Computed values

C15 ScNi2 by revTPSS → lattice constant a 6.817 Å [measured: a = 6.926 Å (C15 Cu2Mg type)]
CeRhIn5 (P4/mmm) by vdW-DF2 → lattice constant a 4.906 Å, lattice constant c 7.867 Å [measured: a = 4.638, c = 7.521 Å (tetragonal HoCoGa5-type, single crystal, 1.9 K, single-crystal neutron diffraction)]
Pb2(VO)3(SeO3)5 (Pnma) by PBE0 → lattice constant a 17.294 Å, lattice constant b 10.755 Å, lattice constant c 9.098 Å [measured: a = 17.013, b = 10.71, c = 9.059 Å (293 K, diffraction, on the paper's own axes)]
perite PbBiO2Cl by r2SCANh → lattice constant a 5.634 Å, lattice constant b 12.496 Å, lattice constant c 5.574 Å [measured: a = 5.627, b = 12.425, c = 5.575 Å (diffraction, on the paper's own axes)]
β-beryllium iodide by optB86b-vdW → lattice constant a 12.054 Å, lattice constant c 21.516 Å [measured: a = 12.19, c = 21.325 Å (diffraction)]
silicon tetraiodide (SiI4) (Pa-3) by revPBE (remark: it relaxed far from the starting structure) → lattice constant a 15.654 Å [measured: a = 11.9 Å (cubic, DI_1 type, single crystal)]
Ag2MoI4O14 (C2/c) by HSE06 → lattice constant a 12.659 Å, lattice constant b 5.804 Å, lattice constant c 17.768 Å, cell angle β 98.94 degrees
L12-ordered Mn3Ir by r2SCAN → lattice constant a 3.823 Å [measured: a = 3.778 Å (L12 ordered cubic)]
β-barium orthotitanate by LDA → lattice constant a 6.028 Å, lattice constant b 7.533 Å, lattice constant c 11.581 Å, cell angle β 117.22 degrees
dinickel boride (Ni2B) (I4/mcm) by r2SCAN+rVV10 → lattice constant a 4.917 Å, lattice constant c 4.201 Å [measured: a = 4.989, c = 4.246 Å (CuAl2 type, X-ray powder diffraction)]
orthorhombic dicobalt silicide by r2SCAN+D3 → lattice constant a 4.821 Å, lattice constant b 3.689 Å, lattice constant c 6.935 Å [measured: a = 4.906, b = 3.729, c = 7.09 Å (powder, Guinier X-ray diffraction, on the paper's own axes)]
B11 ZrAg (P4/nmm) by r2SCAN+D3 → lattice constant a 3.458 Å, lattice constant c 6.567 Å [measured: a = 3.468, c = 6.603 Å (diffraction)]
AlB2-type hafnium diboride (P6/mmm) by BLYP → lattice constant a 3.158 Å, lattice constant c 3.554 Å [measured: a = 3.142, c = 3.477 Å (AlB2 type)]
L12 YPt3 by PBE+D3 → lattice constant a 4.073 Å [measured: a = 4.075 Å (ordered Cu3Au type)]
YAu2 (I4/mmm) by BEEF-vdW → lattice constant a 3.778 Å, lattice constant c 9.178 Å [measured: a = 3.691, c = 8.959 Å (MoSi2 type)]
ferberite (iron tungstate) (P2/c) by PBE+U → lattice constant a 4.817 Å, lattice constant b 5.755 Å, lattice constant c 5.054 Å, cell angle β 90.25 degrees [measured: a = 4.742, b = 5.722, c = 4.971 Å (synchrotron powder XRD, on the paper's own axes)]